Simulation summary

DFT-PBEsol gives cubic cesium potassium antimonide (under 4.5 GPa pressure) (remark: without LO-TO splitting) a highest Γ-point phonon frequency of 142 1/cm.

DFT-PBEsol gives tetragonal SrCaS2 [P4/mmm, #123] a G_VRH of 37.47 GPa, an E_VRH of 92.17 GPa, a Γ-point frequency of the computational cell's topmost phonon branch of 251.7 1/cm, a formation energy referenced to the Fm-3m phases of CaS and SrS of 30.07 meV/atom, a ν_VRH of 0.230 and a v_L (polycrystal) of 5.754 km s⁻¹.

rigid-ion Morse (force field) predicts that tetragonal Mg2ZnO3 [I4/mmm, #139] ((001) in-plane biaxial strain of +0.75%) has an E(ε) − E(0) of 1.046 meV/atom and an average in-plane stress (σ_xx + σ_yy)/2 (tensile > 0) of 2.340 GPa.

MACE-MPA-0 (machine-learned potential) predicts that hexagonal LiAuGe [P6_3/mmc, #194] has a lowest zone-center optical phonon frequency (negative if imaginary) of 36.23 1/cm.

DFT-PBE gives C15 LaMg2 [Fd-3m, #227] a DOS within ~0.2 eV of E_F of 0.958 states/eV per atom.

DFT-r2SCAN gives AuGa2 [Fm-3m] a single-crystal elastic constant C44 of 26.25 GPa, a directionally averaged bare plasma frequency of 7.727 eV, an orientation-averaged ρλ product of 10.51 10⁻¹⁶ Ω m², a ν_VRH of 0.399, a v_L (polycrystal) of 3.345 km s⁻¹ and a polycrystalline shear wave velocity of 1.370 km s⁻¹.

DFT-PBEsol gives trigonal HgZnS2 [P3m1, #156] a bulk modulus B_0 of 66 GPa.

DFT-PBEsol gives hexagonal SiGe [P-6m2, #187] a θ_D from the mean sound velocity of 449.4 K.

DFT-PBEsol predicts that hexagonal TaNbMoP3 [P-6, #174] has an E_f of -0.96 eV/atom.

DFT (LDA) predicts that Cu2HgI4 [P-42m] has an E_f of -0.60 eV/atom.

HSE06@PBE gives tetragonal In2AlN3 [I-4m2, #119] a calculated band-gap energy of 1.52 eV.

rigid-ion Morse (force field) predicts that Li2O [Fm-3m] (+2% biaxial strain in the (001) plane) has a cell volume per atom of 8.4 Å3/atom. In experiments on unstrained Li2O (Fm-3m), the volume is 8.26 Å³/atom (diffraction).